According to BLYP, Co3Ti2S2 (space group R-3m, no. 166) (on the lattice of Co3Sn2S2) has an electronic density of states near the Fermi level (within about 0.2 eV) of 0.921 states/eV per atom, a spin polarization near E_F of 23.18 % and a max. atomic spin moment m_s of 0.626 μB. At the DFT (r2SCAN) level, Pd6AgAl2 (space group Fmmm) (on the lattice of Pd6CuAl2) shows a mean nearest-neighbour distance of 2.576 angstrom and a ⟨d_NN⟩ (Ag site, 12-fold coordination) of 2.697 angstrom. At the LAK level, A15 Nb3Sn (+2% biaxial strain in the (001) plane) shows an electronic density of states near the Fermi level (within about 0.2 eV) of 1.091 states/eV per atom. According to DFT (PBEsol), Ir3Si (space group I4/mcm, no. 140) (-3% biaxial strain in the (110) plane) (remark: doubtful: the average over energy may be far from the value at the Fermi level itself, and can even change the other way) has an electronic density of states near the Fermi level (within about 0.2 eV) of 0.593 states/eV per atom. According to optPBE-vdW, InAlSe2 (space group P4/mmm, no. 123) (on the lattice of InSbSe2) has an electronic density of states near the Fermi level (within about 0.2 eV) of 0.566 states/eV per atom and a Fermi velocity averaged over the Fermi surface of 6.747 10⁵ m/s. At the DFT (PBEsol) level, CdHg3Zn4Se8 (space group P3m1, no. 156) (-0.8% biaxial strain in the (10-10) plane) shows an energy difference ΔE with respect to the unstrained lattice of 0.834 meV atom⁻¹ and a mean in-plane stress σ_∥ (positive = tensile) of -0.661 GPa. According to DFT (r2SCAN), PbSn2CdTe4 (space group Pmm2) (on the lattice of PbSn2ZnTe4) has an electronic density of states near the Fermi level (within about 0.2 eV) of 0.088 states/eV per atom. At the mBEEF level, CrRu5Si4 (space group P4/mmm, no. 123) (remark: not the ground state) shows an electronic density of states near the Fermi level (within about 0.2 eV) of 0.243 states/eV per atom and a max. atomic spin moment m_s of 2.787 μB. At the rev-vdW-DF2 level, Pd2Ga3 (space group P6_3/mmc, no. 194) shows a volume of 18 Å³/atom. At the r2SCAN0 level, C18H12P4 (space group P-1, no. 2) (at 3 GPa) (remark: doubtful) shows a theoretical energy band gap of 1.4 eV. According to PBEsol+DMFT, Cr7S8 (space group C2/m, no. 12) (remark: not the ground state) has a highest long-lived on-site d-electron moment in the paramagnetic (PM) phase of 2.929 μB and a largest instantaneous d-shell magnetic moment of 3.252 μB. At the PBEsol+DMFT level, TaW3Co8 (space group P-4m2, no. 115) shows a highest long-lived on-site d-electron moment in the paramagnetic (PM) phase of 0.337 μB, a largest instantaneous d-shell magnetic moment of 1.518 μB and a quasiparticle mass enhancement of 1.423. At the DFT (PBEsol) level, Ca3GeO5 (space group P-43m, no. 215) (-0.5% biaxial strain in the (001) plane) shows a theoretical energy band gap of 2.5 eV. At the DFT (r2SCAN) level, hexagonal close-packed Pd shows a ρ of 11.74 g/cm³, a mean nearest-neighbour distance of 2.742 angstrom, a unit-cell parameter a of 2.742 angstrom, a length of lattice vector c of 4.624 angstrom and a ⟨d_NN⟩ (Pd site, 12-fold coordination) of 2.772 angstrom. Experiment gives Pd (Fm-3m) a density of 12 g/cm³ (at STP). According to hybrid DFT (HSE06), In4AlP4Sb (space group Imm2, no. 44) (+3% biaxial strain in the (001) plane) (remark: doubtful) has an Im(ñ) at 589 nm of 0.346. At the BEEF-vdW level, Sr3Ca3Zn2 (space group Pmmm, no. 47) (remark: doubtful: it includes the strain energy of another functional's geometry) shows an energy relative to the Pmma ordering of -2.808 meV atom⁻¹. At the DFT (PBEsol) level, IrCo3Ni (space group Imm2, no. 44) (+1% biaxial strain in the (010) plane) shows a net magnetic moment μ of 0.0 Bohr magnetons per atom. According to DFT (r2SCAN), MgZn4O5 (space group Immm) (+2% biaxial strain in the (001) plane) has a maximum first-shell Zn–neighbour separation r_max of 2.173 angstrom and a strain along the (001) plane normal of -1.471 %. At the SevenNet-0 (machine-learned potential) level, BaCaSbBr (space group R-3m, no. 166) shows an incompressibility of 30 GPa. At the DFT (r2SCAN) level, RbInI4O12 (space group C2, no. 5) (+0.5% biaxial strain in the (001) plane) shows a volume of 17 Å³/atom. According to r2SCAN+D3(BJ), C24H28N2O4 (space group C2/c) (at 1 GPa) has a unit-cell parameter a of 24.73 angstrom, a unit-cell edge length b of 5.340 angstrom, a length of lattice vector c of 17.94 angstrom, a ρ of 1.398 g/cm³, a mean nearest-neighbour distance of 1.146 angstrom and a shortest center-to-vertex distance in the H coordination polyhedron of 1.023 angstrom. Experiment gives C24H28N2O4 (C2/c) a = 25.558, b = 5.754, c = 18.256 Å (single crystal, 173 K, single-crystal X-ray diffraction, on the paper's own axes). At the PBE0 level, In5As3S3 (space group Pmm2, no. 25) shows a theoretical energy band gap of 1.6 eV. At the r2SCAN+rVV10 level, Co4Pd3Ni3 (space group P3m1, no. 156) shows a net magnetic moment μ of 1.1 Bohr magnetons per atom. According to hybrid DFT (HSE06), Co3AgCu4 (space group Cm, no. 8) (remark: doubtful: it includes the strain energy of another functional's geometry) has a formation energy per atom of 0.1 eV per atom.